Calculations on Ca₁₂Be₁₇O₂₉ (F-43m, no. 216) with r2SCAN yield a bulk modulus B_0 of 113 GPa. Calculations on the (10-11) surface of Ti9C2O4 (P-3c1) with r2SCAN yield a surface energy of 2.1 J/m^2. Calculations on Li2GeF6 (P42/mnm) with HSE06 yield a volume of 10 Å³ per atom. Experiment gives Li2GeF6 (P321) a volume of 10.48 Å³/atom (diffraction). With r2SCAN+rVV10, we obtain for the LuSb₁₅Br₄₈(22-1) surface (Cm, no. 8) a surface energy of 0.2 J/m^2. Calculations on Pb₄(CO₃)Br₆·H₂O (P2₁/m, no. 11) with G₀W₀@r2SCAN yield a calculated E_g^G₀W₀ of 4.59 eV. With r2SCAN, we obtain for RhAlGe (P2₁/m, no. 11) a density ρ of 6.79 g/cm^3, a signed distance to the hull of all other phases (positive above) of 292 meV/atom and a total density of states (TDOS) at E_F of 0.43 per eV per atom. With r2SCAN, we obtain for the MnPd₃Cu₄(112) surface (Immm, no. 71) a surface energy of 1.7 J/m^2. Calculations on Ni2MnGa (I4/mmm) with r2SCAN yield a total magnetic moment per atom of 1.2 Bohr magnetons per atom. When Ni2MnGa (Fm-3m) is measured, the saturation moment per atom is 1.04 μB. With r2SCAN, we obtain for Y₁₂Ni₆Tl (Im-3, no. 204) a density ρ of 5.85 g/cm^3, a signed distance to the hull of all other phases (positive above) of -8 meV/atom, an E_coh of 4.51 eV/atom and a total density of states (TDOS) at E_F of 0.86 per eV per atom. With optB86b-vdW, we obtain for CdGa₄As₄S (R3m, no. 160) a formation energy per atom of -0.4 eV/atom. With r2SCAN+rVV10, we obtain for calcium lanthanum sulfide (CaLa₂S₄) (I-42d, no. 122) a volume of 23 Å³ per atom. With r2SCAN, we obtain for S in an interstitial position (Sᵢ) in iridium trioxide (IrO₃) (R-3c, no. 167) (remark: with the framework broken) an E_b of one added S atom of 1.95 eV. Calculations on rock-salt gallium nitride (nonmagnetic calculation) with r2SCAN yield a calculated energy gap of 1.2 eV. Experimentally, GaN (2H, P63mc) has a band gap of 3.4 eV. Calculations on the Y₃VO₆(110) surface (Cmc2₁, no. 36) (on: anion) with r2SCAN+U yield an adsorption energy of atomic hydrogen on a surface anion of 0.90 eV. With r2SCAN, we obtain for the (001) surface of Mn2Ni (I4/mmm) a work function Φ of 3.5 eV. With r2SCAN, we obtain for the NaInSi₂O₆ pyroxene(11-1) surface an ionization energy of 6.5 eV. With r2SCAN+rVV10, we obtain for Zn₄O(AsO₄)₂ (P2₁/c, no. 14) a shear modulus G of 41 GPa and a Young modulus of 107 GPa. With r2SCAN, we obtain for LaIr₂Al₉ (I4₁/amd, no. 141) a density ρ of 6.36 g/cm^3, a signed distance to the hull of all other phases (positive above) of 20 meV/atom, an E_coh of 4.86 eV/atom and a total density of states (TDOS) at E_F of 0.37 per eV per atom. Calculations on the CuNi₂O₄(31-1) surface (C2/m, no. 12) with r2SCAN yield a surface energy of 0.7 J/m^2. With r2SCAN+rVV10, we obtain for Ge3Sb2O9 (P63/m) a total magnetic moment per atom of 0.0 Bohr magnetons per atom. With r2SCAN, we obtain for Ru2BeGe (Fm-3m) a formation energy per atom of -0.3 eV/atom. With vdW-DF3-opt2, we obtain for Nb₂PdTe₆ (C2/m, no. 12) a volume of 27 Å³ per atom. Calculations on LiCePd2As2 (P-3m1) with r2SCAN yield an area fraction of {0001} facets in the Wulff shape of 9.2 %. With r2SCAN, we obtain for CoGa₁₅Si₁₆O₄₈ (P31m, no. 157) (remark: the magnetic order is undecided) a total magnetic moment per atom of 0.0 Bohr magnetons per atom.